r2SCAN+rVV10 run on (100) antimony trisulfide surface [Pnma] finished: surface energy σ = 0.2 J/m²
r2SCAN+rVV10 run on Ag2BeGeTe4 [I-4] finished: net magnetic moment μ = 0.0 μ_B/atom
r2SCAN+rVV10 run on Bi2CuSe3Cl [C2/m] finished: bulk modulus K = 41 GPa
HSE06 run on Sr2Zn2As3 [C2/m] finished: BTE-calculated a-axis lattice thermal conductivity κ_L at T = 300 K at the HSE06 level = 1.72 W/m·K, b-axis lattice thermal conductivity at 300 K (HSE06, phonon BTE) = 2.76 W/m·K, HSE06 κ_ph(300 K) along the crystallographic c axis from the Peierls–Boltzmann equation = 1.88 W/m·K, phonon mean free path at which the normalized cumulative κ_L reaches 0.5 (BTE with HSE06, T = 300 K) = 21.7 nm, orientation-averaged phonon thermal conductivity at 300 K excluding phonon-isotope scattering (BTE with the HSE06 hybrid functional) = 2.10 W/m·K, four-phonon scattering fraction for heat-carrying phonons at 300 K (BTE, HSE06) = 6.0 %
TASK run on ZnHfO3 [R-3c] finished: calculated TASK band gap indirectness (E_dir − E_g) = 0.02 eV
r2SCAN+rVV10 run on YInSe3 [Pnma] finished: bulk modulus K = 68 GPa
linear response in r2SCAN run on Nd2Zn15Ge2 [R-3m] finished: electron-phonon coupling constant λ = 0.41
Boltzmann equation in r2SCAN, with Zn's mass set to 24.3 run on Zn4Ta2O9 [P-3c1], temperature: 300, mass of: Zn, mass: 24.3 finished: relative coherence contribution to the lattice thermal conductivity at 300 K (BTE, r2SCAN, one element's mass changed) = 23.69 %, r2SCAN BTE 4ph share of heat-carrying phonon scattering at T = 300 K with mass substitution on one element = 11.7 %, phonon mean free path at 50% cumulative lattice thermal conductivity at 300 K (BTE, r2SCAN, one element's mass changed) = 24.9 nm, lattice thermal conductivity along the a axis at 300 K from the Boltzmann transport equation in r2SCAN with the atomic mass of one element changed = 3.18 W/m·K, κ_l,b (300 K, BTE, r2SCAN, mass substitution on one element) = 3.18 W/m·K, κ_L along c at 300 K (r2SCAN BTE, mass of one atomic species changed) = 3.78 W/m·K
r2SCAN+rVV10 run on Y4Al4O11 [P1] finished: volumetric mass density = 5.27 g/cm³, energy above the convex hull of competing phases = 82 meV per atom, cohesive energy per atom = 6.88 eV/atom
r2SCAN run on Cu3AsSeS3 [Cm] finished: volumetric mass density = 4.84 g/cm³, energy above the convex hull of competing phases = 33 meV per atom, cohesive energy per atom = 3.50 eV/atom, electronic density of states at the Fermi level N(E_F) = 0.09 per eV per atom
HSE06 run on BaPbHf2O6 [Imm2] finished: cell volume per atom = 14 Å³/atom
HSE06 run on SrV2O5 [Pmmn], temperature: 300 (remark: without scattering by spins) finished: κ_ph at 300 K along the most thermally conductive direction, from the BTE at the HSE06 level = 8.63 W/m·K, orientation-averaged phonon thermal conductivity at 300 K excluding phonon-isotope scattering (BTE with the HSE06 hybrid functional) = 6.41 W/m·K, BTE-calculated a-axis lattice thermal conductivity κ_L at T = 300 K at the HSE06 level = 8.63 W/m·K, b-axis lattice thermal conductivity at 300 K (HSE06, phonon BTE) = 6.46 W/m·K, HSE06 κ_ph(300 K) along the crystallographic c axis from the Peierls–Boltzmann equation = 4.08 W/m·K
r2SCAN run on RhSnS [P21/c] finished: volumetric mass density = 7.48 g/cm³, energy above the convex hull of competing phases = -5 meV per atom, cohesive energy per atom = 4.46 eV/atom
PBEsol run on Ta2Cr2C3 [R-3m], (10-14) surface, no spin finished: surface energy σ = 2.4 J/m²
r2SCAN run on Sc4CoRu [I422] finished: largest atomic magnetic moment = 0.70 Bohr magnetons, μ_0M_s = 0.00 T, unsigned degree of spin polarisation at E_F = 0.00 %, FM stabilisation energy against the most favourable competing order = -4 meV per magnetic atom
r2SCAN+rVV10 run on scheelite-type yttrium arsenate [I4_1/a] finished: bulk modulus K = 165 GPa [measured: bulk modulus 149 GPa (powder, 295 K, synchrotron XRD in a diamond-anvil cell)]
HSE06 run on Mg4P6N12S [I-43m] finished: calculated min. direct gap = 6.44 eV
r2SCAN+rVV10 run on RbAuS3 [C2/c], (011) surface finished: surface energy σ = 0.3 J/m²
r2SCAN run on NbMo2C2 [R-3m] finished: shear elastic modulus = 121 GPa, elastic modulus = 318 GPa
r2SCAN run on Hf3PdC [Cmcm] finished: cell volume per atom = 17 Å³/atom
r2SCAN run on ZrTiZn2 [P4/mmm] finished: net magnetic moment μ = 0.0 μ_B/atom
phonons alone in PBEsol, at 300 K run on Sc10Tl4O3 [I4/mmm] finished: electron λ_mfp(300 K) = 4.3 nm
Boltzmann equation in r2SCAN run on CaAl2O4 [P21/m] finished: fractional contribution of intermode tunnelling to κ_ph at T = 300 K from the phonon Boltzmann equation in r2SCAN = 3.25 %, ratio of largest to smallest principal lattice thermal conductivity at 300 K from the phonon Boltzmann equation at the r²SCAN level = 1.78, smallest principal value of the lattice thermal conductivity tensor at 300 K from the Boltzmann transport equation with r²SCAN = 12.15 W/m·K, mean fractional phonon linewidth ⟨Γ/ω⟩ at T = 300 K from r²SCAN = 1.1 %, BTE-calculated mean phonon thermal conductivity κ_ph at 300 K using the r²SCAN functional = 16.68 W/m·K
a fit to the RPA's screening (on r2SCAN's bands) run on Cd3BeS4 [I-42m] finished: range-separation parameter = 1.26 Å⁻¹
r2SCAN run on Ba2N2Br [C2/c] finished: heat of formation = -1.3 eV/atom
r2SCAN+rVV10 run on (0001) CaSn2P2 surface [P6_3/mmc] finished: ionization energy = 4.6 eV
strained cells' stresses (r2SCAN+rVV10) run on AsS2 [P2_1] finished: longitudinal modulus used as AMSET input = 34 GPa
r2SCAN run on YCu4Zn8 [I4/mmm], (001) surface finished: vacuum work function = 3.9 eV
r2SCAN run on Y3InN2 [P6_3/mmc] finished: r2SCAN pairing gap variation over the Fermi surface, with spin-orbit correction if any = 239 %, intrinsic London penetration depth from r²SCAN, with any correction for spin-orbit coupling = 64 nm, ξ_clean (r²SCAN, incl. spin-orbit coupling correction, if any) = 387 nm, λ_ep⟨(ħω)²⟩ in r²SCAN, including any correction for spin–orbit coupling = 249 meV², electron-phonon-coupling-weighted log-average phonon energy = 10.1 meV
at 0 K, r2SCAN run on CuGaSnSe4 [I-4] finished: largest component of the clamped Pockels tensor = 7.08 pm/V, maximum clamped n³r/ε (ε along the applied field) = 16.96 pm/V, maximum clamped electro-optic figure of merit n³r = 192.8 pm/V
r2SCAN run on (10-10) Sc3TiO6 surface [R-3] (remark: may be polar) finished: surface energy σ = 1.5 J/m²
Meep, on r2SCAN run on YMn2Pd9 [P4/mmm] finished: extinction ratio of the wire grid at 365 nm = 27.5 dB, transmission of the wire grid at 365 nm = 67 %